DFT results

Ba2SiSe4 (Pnma)
functional: HSEsol
volume per atom: 29.1 Å3/atom

sodium potassium fluorosilicate (Pna21)
functional: DFT (r2SCAN)
volume per atom: 13.6 Å3/atom
measured: KNaSiF6 (Pnma): volume = 13.94 Å³/atom (diffraction)

ScAlC (Cmcm)
functional: DFT (r2SCAN)
volume per atom: 15.2 Å3/atom

SrLaCu2O6 (P4/mmm)
functional: DFT (r2SCAN)
volume per atom: 11.2 Å3/atom

TcH2 (Fm-3m)
functional: DFT (r2SCAN)
volume per atom: 6.7 Å3/atom

Cr3F7 (Cmcm)
functional: r²SCAN+U
volume per atom: 13.3 Å3/atom

titanium nitride fluoride (P4/nmm)
functional: DFT (r2SCAN)
volume per atom: 11.7 Å3/atom

KBaSb (Pnma)
functional: DFT (PBE)
volume per atom: 43.8 Å3/atom

L21 YAg2In
functional: DFT (r2SCAN)
volume per atom: 21.0 Å3/atom
measured: volume = 20.66 Å³/atom (diffraction)

Tl2CdSiTe4 (I-42m)
functional: HSEsol
volume per atom: 30.7 Å3/atom

LiCrVO4 (Imma)
functional: r²SCAN+U
volume per atom: 10.1 Å3/atom

FeAlF6 (R-3)
functional: r²SCAN+U
volume per atom: 11.6 Å3/atom

NpMoB4 (Cmmm)
functional: DFT (r2SCAN)
volume per atom: 10.7 Å3/atom

FeCo9Ge20 (R-3m)
functional: DFT (r2SCAN)
volume per atom: 14.8 Å3/atom

Mn4OF6 (P42/nmc)
functional: r²SCAN+U
volume per atom: 12.0 Å3/atom

AgGa5Te8 (P-42m)
functional: r²SCAN+rVV10
volume per atom: 30.7 Å3/atom